First-principles data

Cu3Au-type Pd3Sn, (111) in-plane biaxial strain of -0.75% | r2SCAN meta-GGA | lattice constant a 3.990 Å | calculated density 11.45 g/cm³ | mean nearest-neighbour distance 2.808 Å | minimum first-shell coordination distance d_min of Sn 2.808 Å | distance from Sn to its farthest first-shell neighbor 2.835 Å | strain perpendicular to the (111) plane 0.681 %; vs experiment: unstrained Pd3Sn (Pm-3m): a = 3.967 Å (diffraction)
monoclinic Br1 Ge1 I1 (No. 12) | vdW-DF | volume 35.5 Å³/atom
cubic Pt1 Zr3 (No. 223), in the unit cell of Ti3Pt | DFT (PBEsol) | electron-phonon coupling constant λ 0.695 | 300 K electron mean free path 3.249 nm
orthorhombic Al3 Ru1 (No. 63) | PET-MAD-S 1.6 (machine-learned potential) | volume 15.0 Å³/atom
Ti3VAl2C2 (P3m1) | DFT (PBEsol) | min. optical phonon freq. at Γ (imag. as negative) 102.1 1/cm
Mg3HgS4 (Cmmm) | r2SCAN meta-GGA | enthalpy of formation -1.22 eV per atom
Ta4ZnC2P (P-6m2) | r2SCAN meta-GGA | ρ(300 K) 33.0 μΩ cm
tetragonal ordered Si0.125Ge0.875 (No. 115), under 2 GPa | HSE06 hybrid DFT | volume 22.0 Å³/atom